DFT-PBE predicts that WReO₆ in No. 123 (P = 10 GPa) has a density of states within about 0.2 eV of the Fermi energy of 0.160 states/eV per atom.
In the lab, Al0.75Ga0.25N (alloy, wurtzite, P63mc) shows a band gap of 5.25 eV (film, 300 K, deep-UV photoluminescence). WC gives GaAl₃N₄ in No. 9 a calculated band gap of 3.6 eV.
As measured, CaCoOS (P63mc) has an ordered moment of 2.72 μB (for Co, 8 K, neutron powder diffraction). DFT-PBE gives CaCoOS in No. 63 a density of states within about 0.2 eV of the Fermi energy of 0.589 states/eV per atom and a maximum site-projected spin moment of 2.075 μ_B.
B3LYP predicts that K₂PbSnBr₆ in No. 123 (P = 1 GPa) has a calculated minimum direct band gap of 1.639 eV.
r²SCAN+D3(BJ) predicts that Sb4SeTe5 in P1 has a ΔEf of -0.1 eV atom⁻¹.
HSE06@PBE predicts that Ga₆PAs₅ in No. 8 (-2.25% (001) biaxial strain, out-of-plane dimension fixed) has a calculated minimum direct band gap of 1.441 eV.
DFT-r2SCAN gives Ga₄AlP₄As in No. 44 (biaxially strained by +0.8% in the (001) plane) a calculated band gap of 1.6 eV.
DFT-PBE gives PbGe₇ in No. 25 a ΔEf of 0.1 eV atom⁻¹.
When BP (zinc blende, F-43m) is measured, the band gap is 2.0 eV. DFT-HSE06 gives wurtzite boron phosphide a calculated band gap of 1.8 eV.
DFT-PBEsol gives KNaGa₂O₄ in No. 1 an average electron effective mass of 0.30 m_e.
DFT-r2SCAN predicts that MnFe₂PtNi₁₂ in No. 166 has a density of states within about 0.4 eV of the Fermi energy of 0.756 states/eV per atom, a near-EF spin polarization of -57.18 % and a maximum site-projected spin moment of 3.522 μ_B.
PBE+D3(BJ) predicts that BeBrCl in No. 46 has a static relative permittivity of 4.
DFT-PBE predicts that Na2GeO3 in Cmc21 has a ΔEf of -1.8 eV atom⁻¹.
DFT-PBEsol gives CuZr in No. 8 (remark: doubtful) a c-axis lattice parameter of 5.381 Å, a shortest Zr–neighbor distance in the first coordination shell of 2.694 Å and a longest Zr–neighbour distance in the first coordination sphere of 3.353 Å.
HSE06@PBE gives In₂Sn₂O₇ in No. 227 (P = 6 GPa) a calculated minimum direct band gap of 2.192 eV.
Experimentally, P3N5 (amorphous) has a static permittivity of 4.4 (film, 298 K, plasma-deposited, independent of frequency). DFT-PBEsol predicts that gamma-triphosphorus pentanitride (-3.6% uniaxial strain parallel to [001]) has a static relative permittivity of 11.